Relaxed structures from a DFT study of interstitial Cr in As2Se3 (C2/m)

They can include metastable forms and reference structures, such as a clean host or a free molecule. Learned potentials proposed many of the starting structures, and made any amorphous part.

A periodic cell (As20CrSe30, charge +2, atomic moments summing to 3.4 μB), relaxed in r2SCAN+rVV10:
51
Lattice="-0.8078 0 9.4708 6.8407 -9.333 0.0162 6.8407 9.333 0.0162" pbc="T T T"
Se 5.044 -5.545 0.247
Se 5.037 -1.911 0.262
Se 11.883 0.033 0.288
Se 5.044 1.834 0.271
Se 5.113 5.601 0.286
As 2.645 -1.896 1.319
As 9.544 0.086 1.346
As 2.7 1.789 1.325
As 9.487 3.781 1.338
As 9.701 -3.73 1.385
Se 7.107 -7.46 2.689
Se 7.091 -3.728 2.738
Se 7.107 -0.003 2.696
Se 7.12 3.737 2.687
Se 7.105 7.465 2.695
Se 3.442 0.008 3.149
Se 3.448 -3.732 3.152
Se 10.286 1.858 3.167
Se 10.339 -1.85 3.262
Se 3.498 3.713 3.253
As 1.197 0.001 4.046
As 8.082 -5.62 4.075
As 8.087 -1.843 4.08
As 8.039 1.866 4.065
As 8.088 5.606 4.13
As 4.786 5.595 5.326
As 4.8 -5.621 5.389
As 4.805 -1.848 5.393
As 11.683 0.001 5.414
As 4.845 1.861 5.398
Se 2.549 -1.849 6.201
Se 9.387 3.717 6.224
Se 9.432 -3.736 6.313
Se 9.438 0.012 6.317
Se 2.602 1.857 6.303
Se 5.791 -3.737 6.736
Se 5.775 -7.463 6.77
Se 5.777 -0.008 6.778
Se 5.767 3.733 6.766
Se 5.758 7.462 6.778
As 3.183 -3.736 8.078
As 10.24 -1.913 8.142
As 3.343 0.076 8.125
As 10.181 1.779 8.138
As 3.4 3.763 8.133
Se 7.846 -5.554 9.211
Se 7.837 -1.925 9.226
Se 0.999 0.035 9.178
Se 7.843 1.83 9.194
Se 7.773 5.601 9.179
Cr 6.035 -3.735 9.478
